Simulation summary

SCAN run on orthorhombic SnAg8Se6 (space group No. 31) (remark: it relaxed far from the starting structure) finished: formation energy = -0.16 eV per atom [measured: formation enthalpy = -320 kJ/mol (from the EMF of concentration cells)]
HSE06, corrected for spin-orbit coupling run on orthorhombic HgBaSe2 (space group No. 26) finished: formation energy = -1.34 eV per atom
PBE+D3 run on CaC2-type potassium dioxide finished: formation energy = -0.95 eV per atom [measured: formation enthalpy = -68 kcal/mol, or -0.983 eV/atom (298 K)]
DFT (PBEsol) run on trigonal lead germanate (Pb5Ge3O11) (space group No. 143) finished: formation energy = -1.45 eV per atom